Calculated properties

Formula & Symmetry & System & Functional & Bulk modulus B [GPa] & experiment \\
\hline
trigonal Mg$_{2}$PbSe$_{2}$SnTe$_{2}$ & P3m1, no. 156 & superlattice with 1/1 periodicity & PET-OMat-S (machine-learned potential) & 27 & - \\
orthorhombic Co$_{3}$Ni$_{3}$Pt$_{2}$ & Pmmm, no. 47 & superlattice with 1/1 periodicity & DFT-PBEsol & 243 & - \\
Sr2Mg4CuAu & C2/m & 2/2 superlattice & PET-MAD-S 1.6 (machine-learned potential) & 35 & - \\
tetragonal CoGaMoRh & P4/nmm, no. 129 & superlattice with 1/1 periodicity & PET-OMat-S (machine-learned potential) & 203 & - \\
trigonal AgPt$_{2}$ & P$\bar{3}$m1, no. 164 & - & DFT (r2SCAN) & 208 & - \\
Ir3SiGe & P2/m & 1 + 1 superlattice & PET-OMat-S (machine-learned potential) & 222 & - \\
hcp Ag & - & - & DFT-PBEsol & 118 & Ag (Fm-3m): bulk modulus = 101 GPa \\
IrNi3 & Imm2 & - & SevenNet-0 (machine-learned potential) & 239 & - \\